{"formula": "ZrCuGe2", "sg": "P4/nmm", "xc": "r²SCAN", "mass density [g cm⁻³]": 7.55, "energy above the convex hull of competing phases [meV/atom]": -15, "E_coh per atom [eV atom⁻¹]": 4.84, "DOS(E_F) [per eV per atom]": 0.40}
{"formula": "ScB₂C₂", "sg": "Pbam, #55", "xc": "PBE", "G [GPa]": 152, "tensile modulus [GPa]": 361}
{"formula": "FeNiBe₂", "sg": "P4/mmm, #123", "xc": "r²SCAN", "G [GPa]": 103.8, "tensile modulus [GPa]": 258}
{"formula": "K₂WTcO₆", "sg": "P4/mmm, #123", "case": "transition: Néel", "xc": "r²SCAN linear response, Monte Carlo", "Néel point calculated by the linear-response method [K]": 707}
{"formula": "CsAuS", "sg": "Pmma, #51", "xc": "r²SCAN+rVV10", "energy above the convex hull of competing phases [meV/atom]": 29}
{"formula": "B₈Se₁₂S₃I₆", "sg": "P2₁/m, #11", "xc": "r²SCAN+rVV10", "net magnetization [Bohr magnetons per atom]": 0.00}
{"formula": "Li₂ZrO₃", "sg": "C2/m, #12", "xc": "r²SCAN", "heat of formation [eV atom⁻¹]": -2.92, "observed": "Li2ZrO3 (C2/c): formation enthalpy = -1762.3 kJ/mol (298 K)"}
{"formula": "Rb₂Gd₂Te₃S₂", "sg": "P1̄, #2", "xc": "a learned potential, which relaxed it where DFT didn't", "MLIP-relaxed volume [Å^3/atom]": 32.28, "formation energy (MLIP relaxation, no DFT) [eV atom⁻¹]": -1.523, "MLIP E_hull (MLIP-relaxed structure) [meV/atom]": 138}
{"formula": "ZnFeCrO4", "sg": "Imma", "xc": "r²SCAN", "atomic volume [Å^3/atom]": 10.5}
{"formula": "Ba₂SbI", "sg": "Fm3̄m, #225", "xc": "HSEsol", "calculated E_gap [eV]": 1.29}
{"formula": "KTlCu2S2", "sg": "P4/nmm", "xc": "r²SCAN", "heat of formation [eV atom⁻¹]": -0.54}
{"formula": "BaSrMo2O8", "sg": "P-3m1", "xc": "HSE06", "calculated E_gap [eV]": 6.10, "observed": "BaSrMo2O8 (alloy, I41/a): band gap = 4.71 eV (nanostructure, UV-visible absorption)"}
{"formula": "Sc₂Cu₂Be₁₅", "sg": "R3̄m, #166", "xc": "r²SCAN", "mass density [g cm⁻³]": 3.13, "energy above the convex hull of competing phases [meV/atom]": 5, "E_coh per atom [eV atom⁻¹]": 4.02, "DOS(E_F) [per eV per atom]": 0.36}
{"formula": "ZrReSi", "sg": "I4/mmm, #139", "xc": "PBE", "atomic volume [Å^3/atom]": 17.2}
{"formula": "NaCoGe₂O₆", "sg": "C2/c, #15", "xc": "r²SCAN+rVV10", "mass density [g cm⁻³]": 5.03, "E_coh per atom [eV atom⁻¹]": 4.87}
{"formula": "Li₂SrGeTe₄", "sg": "I4̄2m, #121", "xc": "AFQMC on cohesion (with the RPA's size correction)", "E_coh (AFQMC) [eV atom⁻¹]": 3.28, "proportion of the cohesion energy arising from correlation effects [%]": 40}
{"formula": "EuTaCrB₆", "sg": "Imm2, #44", "xc": "r²SCAN", "atomic volume [Å^3/atom]": 10.3}
{"formula": "FeF₃", "sg": "P4₂/mnm, #136", "xc": "r²SCAN+U", "mass density [g cm⁻³]": 3.67, "observed": "FeF3 (D0_12, R-3c): density = 3.52 g/cm³"}
{"formula": "Ra₇Rh₂O₁₁", "sg": "I4/mmm, #139", "xc": "r²SCAN", "mass density [g cm⁻³]": 8.85, "energy above the convex hull of competing phases [meV/atom]": 10, "E_coh per atom [eV atom⁻¹]": 4.79, "DOS(E_F) [per eV per atom]": 0.34}
{"formula": "IrTeBr", "sg": "F-43m", "xc": "HSE06", "calculated direct gap E_g^dir [eV]": 1.65}
{"formula": "BaTeO₃", "sg": "P2₁/m, #11", "xc": "PBE0", "calculated E_gap [eV]": 4.61, "observed": "optical gap = 3.8 eV (from a Tauc plot for direct transitions, at an unstated temperature, by diffuse reflectance, on a powder)"}
{"formula": "Pt₂CdZn₃", "sg": "Cmmm, #65", "xc": "r²SCAN", "net magnetization [Bohr magnetons per atom]": 0.00}
{"formula": "Li₆Ge₂O₇", "sg": "C2/c, #15", "xc": "r²SCAN", "atomic volume [Å^3/atom]": 8.5}
{"formula": "Ac₂ZrS₅", "sg": "Pbam, #55", "xc": "r²SCAN", "weight loss as sulfur in the first decomposition step [%]": 4.5}
{"formula": "NaF₂", "sg": "I4/mmm, #139", "xc": "HSE06", "calculated E_gap [eV]": 3.53}
{"formula": "CoF₃", "sg": "C2/c, #15", "case": "bands: r2scan, kelvin: 600", "xc": "r²SCAN+DMFT on the frontier bands at 600 K, paramagnetic", "E_g from paramagnetic frontier-band DMFT [eV]": 4.2, "long-lived local moment along one axis from paramagnetic DMFT on the frontier bands [Bohr magnetons]": 0.0, "instantaneous m_loc along one axis (DMFT, frontier bands) [Bohr magnetons]": 0.17}
{"formula": "ScIrS₃", "sg": "Pnma, #62", "xc": "r²SCAN+rVV10", "heat of formation [eV atom⁻¹]": -1.23}
{"formula": "BaBiF₆", "sg": "Cmme, #67", "xc": "PBEsol", "mass density [g cm⁻³]": 5.92, "DOS(E_F) [per eV per atom]": 0.38}
{"formula": "Sc₂Zr₁₃Al₅", "sg": "I4/mmm, #139", "xc": "r²SCAN", "net magnetization [Bohr magnetons per atom]": 0.03}
{"formula": "Hg₃CrO₆", "sg": "P1̄, #2", "case": "without spin polarization", "xc": "r²SCAN+rVV10", "mass density [g cm⁻³]": 8.55, "E_coh per atom [eV atom⁻¹]": 3.33}
{"formula": "SrI₂", "sg": "R3̄m, #166", "xc": "r²SCAN+rVV10", "calculated direct gap E_g^dir [eV]": 4.55}
{"formula": "La₂Rh₂Cd", "sg": "P4/mbm, #127", "xc": "the RPA on formation and cohesion (on PBEsol's orbitals)", "formation energy in the random phase approximation [eV atom⁻¹]": -0.53}